CaTa2O6 (space group P-3) was studied in r²SCAN, where its volume per atom equals 13.3 Å^3/atom. Experiment gives CaTa2O6 (Pnma) a volume of 12.41 Å³/atom (diffraction).
GeSe (space group Pca21) was studied in r2SCAN+D4, where its calculated E<sub>gap</sub> equals 1.13 eV. When GeSe (orthorhombic, Pnma) is measured, the band gap is 1.1 eV (indirect).
CaHf<sub>4</sub>TiCo<sub>4</sub>PtSb<sub>6</sub> (space group P3m1) (temperature: 300) was studied in Boltzmann equation in PET-MAD, on a structure that the potential relaxed and DFT didn't, where its off-diagonal fraction κ<sub>OD</sub>/κ<sub>L</sub> at room temperature (phonon Boltzmann transport, MLFF) equals 2.44 %, its τ<sub>4ph</sub>⁻¹/τ<sub>tot</sub>⁻¹ for heat-carrying phonons at room temperature (machine-learned potential, Boltzmann equation) equals 3.2 %, its MFP below which phonons contribute 50% of κ<sub>lat</sub> at room temperature (ML potential, BTE) equals 44.2 nm, its BTE-calculated a-axis lattice thermal conductivity κ<sub>L</sub> at room temperature using a machine learning potential (MLP) equals 6.63 W m⁻¹ K⁻¹, its MLIP-BTE κ<sub>l</sub> ∥ b at room temperature equals 6.63 W m⁻¹ K⁻¹ and its c-axis κ<sub>lat</sub> at room temperature from Boltzmann transport with a machine-learned force field equals 2.40 W m⁻¹ K⁻¹.
Within r²SCAN, the (2-1-11) surface plane of MoGeSi (space group P3<sub>2</sub>12) is found to have a γ<sub>surf</sub> of 1.66 J/m^2.
Within r2SCAN+rVV10, InSiPS (space group Pmn2<sub>1</sub>) is found to have a modulus of rigidity of 32 GPa and a Young's modulus of 77 GPa.
W2ReO8F (space group C2/m) was studied in GGA-PBEsol, where its theoretical density equals 7.07 g/cm3, its signed distance to the hull of all other phases (positive above) equals -21 meV/atom and its density of states at the Fermi energy equals 0.22 per eV per atom.
trigonal lithium uranium phosphide Li2UP2 (space group P-3m1) was studied in r2SCAN+rVV10, where its bulk modulus K equals 62 GPa.
The (100) surface plane of t-triiron boride (space group I-4) was studied in r²SCAN, where its E<sub>vac</sub> − E<sub>F</sub> equals 4.26 eV.
Nd7ThB48 (space group P4/mmm) was studied in r2SCAN, from the optical spectrum, where its plasma frequency of the Drude term equals 5.31 eV.
Within r²SCAN, the (10-14) surface of Nb3Mo4 (space group R-3m) is found to have an E<sub>vac</sub> − E<sub>F</sub> of 4.15 eV.
scheelite-type hafnium germanate was studied in r2SCAN, at 300 K with vibrations, where its vibrationally corrected r²SCAN volume at room temperature equals 10.42 Å^3/atom. When HfGeO4 (I41/a) is measured, the volume is 10.34 Å³/atom (diffraction).
Hf<sub>2</sub>Nb<sub>3</sub>Cu<sub>2</sub> (space group I4/mmm) was studied in r²SCAN, where its formation energy equals -0.08 eV/atom.